Calculated properties

We ran DFT (r2SCAN) on tetragonal BeTe (P4/nmm) and found that its ρ_calc is 4.48 g/cc, its E_compound − E_competing phases is 124 meV atom⁻¹ and its crystal binding energy relative to isolated atoms is 3.38 eV atom⁻¹. In experiments on BeTe (F-43m), the density is 5.09 g/cm³ and the cohesive energy is 661 kJ/mol (heats of formation).
When rhombohedral CdTlI3 (R3c) is calculated with hybrid DFT (HSE06), the computed direct gap Eg^dir is 2.01 eV.
When monoclinic HgTa3Ti2F2 (Cm) is calculated with r²SCAN+rVV10, the mean atomic volume is 16 Å³ per atom.
We ran r²SCAN+U on KAu2CrF6 (P-31m) and found that its mean atomic volume is 21 Å³ per atom.
We ran the learned potential PET-MAD, at its own relaxed structure and not DFT's on triclinic Nb3O5I5 (P1) and found that its volume after relaxation with a machine learning potential is 30.10 Å³ per atom, its MLFF-predicted E_form after MLFF relaxation is -1.739 eV atom⁻¹ and its MLIP energy above competing phases (MLIP-relaxed structures) is 82 meV atom⁻¹.
When orthorhombic Au4PtMg (Amm2) is calculated with DFT (r2SCAN), the mean atomic volume is 17 Å³ per atom.
When orthorhombic LuPbKF6 (Cmc21) is calculated with DFT (PBE), the mean atomic volume is 16 Å³ per atom.
We ran r²SCAN+rVV10 on orthorhombic PdK2P2 (Cmcm) and found that its mean atomic volume is 24 Å³ per atom. As measured, it has a volume of 26.05 Å³/atom (diffraction).
When rhombohedral InRbO2 (R-3m) is calculated with r²SCAN+rVV10, the mean atomic volume is 15 Å³ per atom.
When Hg2Mn3O8 (C2/m) is calculated with r²SCAN+U, the net magnetic moment μ is 0.0 μB per atom.
We ran r²SCAN0 on CsCl-type RbBr (Pm-3m) and found that its heat of formation is -2.0 eV atom⁻¹. Experimentally, RbBr (Fm-3m) has a formation enthalpy of -389.2 kJ/mol (298 K, thermochemical table).
When rhombohedral ZrSc2BaSe6 (R-3) is calculated with hybrid DFT (HSE06), the computed direct gap Eg^dir is 2.48 eV.
We ran DFT (r2SCAN) on tetragonal CaCs2H4 (I4/mmm) and found that its ρ_calc is 3.15 g/cc, its E_compound − E_competing phases is -10 meV atom⁻¹ and its crystal binding energy relative to isolated atoms is 2.28 eV atom⁻¹.
We ran hybrid DFT (HSE06) on tetragonal BaSO4 (I4/mmm) and found that its net magnetic moment μ is 0.0 μB per atom.
When orthorhombic AlZnPSe (Pmn21) is calculated with DFT (r2SCAN), the net magnetic moment μ is 0.0 μB per atom.
We ran DFT (PBE) on cubic Au2MgY (Fm-3m) and found that its mean atomic volume is 21 Å³ per atom.
When hexagonal Rb2C15O3 (P-6) is calculated with r²SCAN+rVV10, the net magnetic moment μ is 0.0 μB per atom.
We ran DD-r²SCANH with spin-orbit coupling on tetragonal CdLi2GeSe4 (I-4) and found that its Eg^dir − Eg (DD-r2SCANH) is 0.01 eV.
When trigonal Y2NF2 (P-3m1) is calculated with r²SCAN+rVV10, the mean atomic volume is 14 Å³ per atom.
We ran DFT (r2SCAN) on trigonal CoLiGe (P-3m1) and found that its largest local moment is 0.84 μB, its μ_0M_s is 0.00 T, its magnitude of the spin polarisation P at the Fermi energy is 0.0 % and its energy advantage of parallel spin alignment over the best alternative arrangement is -14 meV per magnetic atom.
We ran DFT (PBE) on orthorhombic Rh5La2B4 (Fmmm) and found that its mean atomic volume is 14 Å³ per atom. In the lab, Rh5La2B4 (Fmmm) shows a volume of 14.17 Å³/atom (diffraction).
When K2FeSiO4 (Pc) is calculated with DFT (r2SCAN), the mean atomic volume is 14 Å³ per atom.
We ran hybrid DFT (HSE06) on LiTl2ScF6 (P-3m1) and found that its computed band-gap energy is 6.1 eV.
When rhombohedral HgTl2F6 (R-3m) is calculated with DFT (r2SCAN), the mean atomic volume is 19 Å³ per atom.